Computed values

GFN1-xTB (tight binding) gives SnSi₂Ge₃ in I-4m2 ((001)-plane biaxial strain: +3%, cell clamped out of plane) a frequency of the lowest Γ-point optical mode (negative values denote imaginary frequencies) of 55.39 cm⁻¹.

Experiment gives unstrained CdTe (sphalerite, F-43m) a band gap of 1.5 eV (at Γ). r2SCAN gives zinc-blende CdTe in F-43m (+1.6% uniaxial strain along [001], other dimensions held) a calculated VBM–CBM gap of 1.10 eV.

MEAM (force field) gives the Mn-Fe-Ni compound MnFe₂Ni₃ in Pmmm a volume of 11.6 A^3/atom.

PBE predicts that barium lead ruthenium oxide (BaPbRu₂O₆) in P4/nbm (remark: doubtful: it includes the strain energy of another functional's geometry) has an enthalpy of formation of -1.31 eV atom⁻¹.

PBEsol gives the Be-Mn compound Be₁₂Mn in I4/mmm an enthalpy of formation of -0.05 eV atom⁻¹.

CHGNet 0.3.0 (machine-learned potential) predicts that CuPt-ordered Ga₀.₅Al₀.₅As (ε_[0001] = +3%, uniaxial) has a frequency of the lowest Γ-point optical mode (negative values denote imaginary frequencies) of 36.38 cm⁻¹.

Experiment gives HfN (Fm-3m) a formation enthalpy of -1.936 eV/atom (cubic, 298 K). TPSS gives δ-hafnium mononitride an enthalpy of formation of -1.85 eV atom⁻¹.

PBE predicts that ordered In₀.₅Ga₀.₅Te in I222 (+1.2% isotropic strain within the (001) plane) has a calculated VBM–CBM gap of 0.00 eV.

PBEsol0 gives ordered Sn₀.₅Ge₀.₅S in Pmn2₁ (+5.4% shear deformation between [001] and [100]) (remark: doubtful: the k-points may have missed a band edge, or a crossing of bands) a calculated VBM–CBM gap of 1.81 eV.

When CoPt (P4/mmm) is measured, the ordered moment is 1.7 μB (powder, for Co, neutron diffraction). r2SCAN predicts that the Co-Pt compound CoPt in Pm-3m has a density of states within about 0.2 eV of the Fermi energy of 0.813 states/eV per atom, a spin polarization around the Fermi energy of -79.42 % and a largest atomic spin magnetic moment of 2.137 μB.

MACE-MPA-0 (machine-learned potential) predicts that W2MoGe2Si4 in Cm (-1.5% uniaxial strain along [010]) has a ΔE vs. the undeformed cell of 3.829 meV/atom and an applied uniaxial stress (σ > 0 for tension) of -5.782 GPa.

PBEsol predicts that silver chromium dioxide in C2/m (-0.75% isotropic strain within the (010) plane) has a largest atomic spin magnetic moment of 2.639 μB, a ΔE vs. the undeformed cell of 1.587 meV/atom and an average in-plane normal stress (+ tensile, − compressive) of -2.688 GPa.

r2SCAN predicts that Zr3Cu in Pm-3m has an a-axis lattice constant of 4.302 angstrom, a density of 7.033 g/cm3 and an average nearest-neighbor distance of 3.042 angstrom.

PBE gives Pb₂F₂ClBr in P4mm (ε_[100] = -3%, uniaxial) a static dielectric constant ε0 of 63.5.

MACE-MPA-0+D3(BJ) (machine-learned potential) predicts that scandium aluminum oxide (Sc₃AlO₆) in Cm has a volume of 11.3 A^3/atom.

PBE+U gives NdCrTeO₆ in P-31c a volume of 13.4 A^3/atom.